We ran HSE06 on tetracalcium aluminoferrite (space group No. 46) and found that its calculated band gap Eg is 3.24 eV.

We ran HSE06 on BaSeF (space group No. 12) and found that its calculated band gap Eg is 2.94 eV.

When zinc-blende indium(III) phosphide (space group No. 216) is calculated with GW (G0W0@HSE06), the calculated band gap Eg is 1.52 eV. As measured, it has a band gap of 1.35 eV (300 K).

We ran DD-r²SCANH with spin-orbit coupling on zinc-blende aluminum arsenide and found that its calculated band gap Eg is 2.25 eV. As measured, it has a band gap of 2.16 eV (approximate).

When barium digermanide (space group No. 62) is calculated with r2SCAN, the calculated band gap Eg is 0.87 eV. Experimentally, it has a band gap of 1.0 eV (orthorhombic).

When NaBiO2 (space group No. 15) is calculated with HSE06, the calculated band gap Eg is 2.00 eV.

We ran r2SCAN on W2FeB2 (space group No. 127) and found that its calculated band gap Eg is 0.00 eV.

When monoclinic LaTaO4 (space group P21/c) is calculated with HSE06, the calculated band gap Eg is 5.06 eV.

We ran HSE06 on CuAlSnSe4 (space group No. 82) and found that its calculated band gap Eg is 1.59 eV. In the lab, CuAlSnSe4 (tetragonal) shows a band gap of 1.9 eV.

When AGGS (space group No. 1) is calculated with r2SCAN, the calculated band gap Eg is 1.90 eV. As measured, AgGaGeS4 (orthorhombic Fdd2) has a band gap of 2.84 eV (300 K).

When Ba2MgH6 (space group P-3m1) is calculated with r²SCAN+rVV10, the calculated band gap Eg is 3.39 eV.

When ZnBeO2 (space group No. 26) is calculated with HSE06, the calculated band gap Eg is 4.43 eV.

When CaHgSn (space group P63mc) is calculated with HSE06, the calculated band gap Eg is 0.00 eV.

We ran HSE06 on Ga2AlAsS3 (space group No. 8) and found that its calculated band gap Eg is 1.88 eV.

We ran HSE06 on In5P3S3 (space group No. 25) and found that its calculated band gap Eg is 1.73 eV.

We ran HSE06 on Ca4N2S (space group No. 62) and found that its calculated band gap Eg is 3.01 eV.